DFT results

| crystal | space group | case | theory | remark | result | lab value |
|---|---|---|---|---|---|---|
| CuScSe2 | I-42d | Cd substituting for Sc, 25% Cd | LDA | - | calculated widest gap near the Fermi level 1.361 eV; calculated gap between filled and empty levels 0.000 eV | - |
| Na2S (sodium monosulfide) | Pnma, orthorhombic | (001) surface plane, thickness t = 16.6 Å | RPBE | - | ionization energy 3.83 eV | - |
| 4H-Ge | P63/mmc | (0001) surface, 6.6 Å film, hydrogen-capped | PBEsol | - | ionization energy 4.59 eV | - |
| wurtzite zinc monoxide(10-10) surface | P63mc, hexagonal | thickness t = 11.4 Å | PBE+D3 | - | electron affinity 4.91 eV | electron affinity 4.6 eV (single crystal, (10-10) face, sputtered and annealed, extrapolated to time zero after annealing, ARUPS) |
| HfSe3 (hafnium triselenide) | - | nanosheet | r2SCAN | - | ionization energy 5.59 eV | - |
| TiMo | - | (010) film, about 12 Å thick ({110} on the underlying cubic axes) | PBEsol | - | work function 4.62 eV | - |
| AuBr | - | Se substituting for Br in a sheet, 1 in 18 | HSE06 | doubtful: the k-mesh, or the interpolation on it, may be too coarse | calculated gap between filled and empty levels 0.502 eV; net spin moment of the cell 1 μB; largest spin moment on one atom 0.474 μB | - |
| SrCaCrReO6 | F-43m, cubic | - | PBE | doubtful | density 6.460 g/cm³; mean distance to the nearest neighbour 2.110 Å; lattice constant a 7.802 Å; mean distance from Sr to its 12 nearest neighbours 2.758 Å; mean distance from Ca to its 12 nearest neighbours 2.758 Å | - |
| rock-salt lutetium monobismuthide | Fm-3m, cubic | - | PBE | - | lattice constant a 6.218 Å; density 10.61 g/cm³; mean distance to the nearest neighbour 3.109 Å; shortest distance between two atoms 3.109 Å | a = 6.16 Å |
| LaYTa2O8 | C2 | - | PBEsol | - | energy of formation -3.29 eV/atom | - |
| Al6PSb2As3 | Pm, monoclinic | - | r2SCAN | - | mean distance from As to its 4 nearest neighbours 2.481 Å; mean distance from Sb to its 4 nearest neighbours 2.613 Å | - |
| NbMo2(100) surface | Fmmm, orthorhombic | thickness t = 6.4 Å | PET-OMAD-S (machine-learned potential) | - | surface energy 3.30 J/m2 | - |